Computed values

GGA-PBE run on VNbO5 (space group Pm) (remark: doubtful) finished: effective mass of electrons = 1.00 m₀
GGA-PBE run on Cu2InGaO4 (space group P-3m1), -1.2% biaxial strain in the (0001) plane (remark: without LO-TO splitting) finished: maximum zone-center phonon frequency (no LO-TO splitting) = 695 cm⁻¹
GGA-PBEsol run on CdZnAsI (space group R3m), -3% biaxial strain in the (0001) plane, other dimensions held finished: mean nearest-neighbor separation = 2.488 angstrom, shortest center-to-vertex distance in the I coordination polyhedron = 2.808 angstrom, first-shell I bond distance (max.) = 2.808 angstrom
AM05 run on TaNb5AsP5 (space group Cm), +2.25% biaxial strain in the (010) plane finished: calculated energy band gap = 0.0 eV
GGA-PBE run on CaMg4Y (space group P-6m2), (0001) in-plane biaxial strain of -1.6% finished: near-Fermi-level density of states (DOS, window half-width ≈ 0.4 eV) = 0.823 states/eV per atom
GGA-PBEsol run on Rb5Cl3Br2 (space group Immm) finished: unit-cell parameter a = 4.694 angstrom, lattice parameter b = 6.670 angstrom, c = 23.56 angstrom, D_calc = 3.122 g/cm³, mean nearest-neighbor separation = 3.286 angstrom, shortest center-to-vertex distance in the Rb coordination polyhedron = 3.261 angstrom
r²SCAN run on O3-NaRhO2 finished: calculated energy band gap = 1.7 eV; vs experiment: band gap = 1.8 eV (298 K, UV-vis diffuse reflectance)
rigid-ion Morse (force field) run on α-Li2O, (111) in-plane biaxial strain of +1% finished: atomic volume = 8 Å³ per atom; vs experiment: unstrained Li2O (Fm-3m): volume = 8.18 Å³/atom (diffraction)